* orthorhombic Ir5PtW6 in Pmm2, no. 25, pressurized to 10 GPa: DFT-PBEsol average volume per atom 14.4 A^3/atom
* orthorhombic AlGa in Cmmm, no. 65: optB86b-vdW (remark: doubtful: the k-mesh, or the interpolation on it, may be too coarse) density of states within about 0.2 eV of the Fermi energy 0.414 states/eV per atom, average Fermi velocity 14.39 10⁵ m/s
* Zn4SSe2Te in Pmm2, -2% uniaxial strain along [100]: HSE03 calculated bandgap 1.86 eV
* hexagonal H2Ni2Th in P6/mmm, no. 191: SevenNet-0 (machine-learned potential) G_Hill 30.39 GPa, polycrystalline Young's modulus (Hill) 85.04 GPa, elastic stiffness c11 219.6 GPa, elastic stiffness c12 163.5 GPa, elastic stiffness c13 80.05 GPa, elastic stiffness c33 201.5 GPa
* monoclinic Ge5N8Si in Pm, no. 6, +1.6% isotropic strain within the (001) plane: DFT-r2SCAN electron effective mass 0.28 m_e
* α-Ga4GeO8 in C2/m, at 3 GPa: HSE06@PBE calculated bandgap 3.89 eV
* Sr2ZrMnO6 in P4/mmm: DFT-PBE (remark: not the ground state; doubtful) density of states within about 0.2 eV of the Fermi energy 0.169 states/eV per atom, spin polarization near the Fermi level 64.02 %
* omega-phase titanium, +3% isotropic strain within the (10-10) plane: DFT (LDA) density of states within about 0.2 eV of the Fermi energy 1.011 states/eV per atom, E_strain 19.75 meV/atom, average of the two in-plane principal stresses (tension taken as positive) 6.594 GPa
* orthorhombic O6PbSn2Sr in Pmm2, no. 25: MACE-MPA-0+D3(BJ) (machine-learned potential) (remark: without LO-TO splitting) highest optical phonon frequency at Γ 725 cm^-1
* BaVSi2O7 in Cmcm: PBE+U heat of formation -3.14 eV atom⁻¹
* cubic BaZrO3 in Pm-3m, -2.4% uniaxial strain along [111]: PET-MAD-S 1.6 (machine-learned potential) lowest ω_opt(Γ) (< 0 if imaginary) 102.5 cm^-1
* tetragonal lanthanum oxychloride, +1.5% isotropic strain within the (100) plane: HSE06@PBE calculated lowest direct bandgap 6.475 eV
* trigonal Cd5MgO6 in P31m, no. 157: MACE-MPA-0 (machine-learned potential) heat of formation -1.41 eV atom⁻¹
* AlGa3O6 in R3, -1.6% biaxial strain in the (10-10) plane: DFT-PBEsol E_strain 6.383 meV/atom, average of the two in-plane principal stresses (tension taken as positive) -6.548 GPa
* tetragonal GeSi9 in I-4, no. 82, -1.6% isotropic strain within the (001) plane: DFT-PBEsol a-axis lattice constant 8.484 Å, lattice constant c 5.521 Å, crystal density 2.720 g/cm3, mean nearest-neighbour (NN) spacing 2.341 Å, smallest first-neighbour distance of silicon 2.336 Å, maximum first-shell bond length around silicon 2.380 Å
* orthorhombic sodium hydroxide, (001)-plane biaxial strain: +4.5%, cell clamped out of plane: HSE06@PBE calculated lowest direct bandgap 4.493 eV
* tetragonal Fe2O6Sr3 in I4/mmm, no. 139: MS2 magnetization M 0.20 Bohr magnetons per atom
* monoclinic Ni3PdSi4 in Pm, no. 6, -1.5% isotropic strain within the (001) plane: DFT-PBEsol density of states within about 0.2 eV of the Fermi energy 0.278 states/eV per atom, E_strain 5.666 meV/atom, average of the two in-plane principal stresses (tension taken as positive) -4.759 GPa
* orthorhombic AlAs2In2N in Imm2, no. 44, +1.2% [001]/[010] shear strain: DFT-r2SCAN calculated bandgap 0.00 eV
* orthorhombic C3GeSn4 in Amm2, no. 38: PBE+D3(BJ) density of states within about 0.2 eV of the Fermi energy 0.086 states/eV per atom
* tetragonal O6RuSr2Zr in P4/mmm, no. 123, pressurized to 4 GPa: PET-OMat-S (machine-learned potential) average volume per atom 13.2 A^3/atom
* monoclinic InO6Sc3 in Cm, no. 8, +2.4% isotropic strain within the (010) plane: DFT-PBE electron effective mass 0.59 m_e
* Mn4SeTe3 in P4mm: PBE+D3(BJ) (remark: not the ground state) average volume per atom 20.3 A^3/atom
* L10 FeNi in P4/mmm, no. 123: DFT-r2SCAN DOS(EF) 0.603 states/eV per atom, average Fermi velocity 5.410 10⁵ m/s, spin polarization near the Fermi level -54.76 %, maximum local spin moment 2.951 Bohr magnetons; vs measured: FeNi (alloy, Fm-3m): ordered moment 2.6 μB (for Fe, neutron diffuse scattering)
* Ti3AlB in Pm-3m: DFT (LDA) calculated bandgap 0.00 eV
* rutile VO2 in P42/mnm, -3.6% uniaxial strain along [001]: DFT-PBE average volume per atom 9.8 A^3/atom; vs measured: unstrained VO2 (P42/mnm): volume 9.77 Å³/atom (diffraction)
* cubic lanthanum aluminate in Pm-3m, no. 221, -2% [110] uniaxial strain: HSE06@PBE calculated lowest direct bandgap 5.113 eV; vs measured: unstrained LaAlO3 (perovskite, R-3c): band gap 5.6 eV
* monoclinic germanium carbide in Pm, no. 6: DFT-r2SCAN smallest first-neighbour distance of carbon 1.497 Å, maximum first-shell bond length around carbon 1.991 Å
* tetragonal GeN8Si4Zr in I-4, no. 82, (001)-plane biaxial strain: +1.6%, cell clamped out of plane: DFT-r2SCAN electron effective mass 0.45 m_e
* tetragonal GaN4NbSr2 in P4mm, no. 99: DFT-PBE harmonic mean of the directional hole effective masses 0.730 m_e
* Mo3C2 in P63/mmc: DFT-r2SCAN average volume per atom 12.2 A^3/atom
* Se2Te2TiZr, two-dimensional (2D) nanosheet: DFT-PBE mean nearest-neighbour (NN) spacing 2.671 Å, z_max − z_min of the atomic positions 3.371 Å, a-axis lattice constant 3.775 Å, cell length b 6.544 Å, mean distance d_avg of the 6 nearest atoms from the Ti site 2.700 Å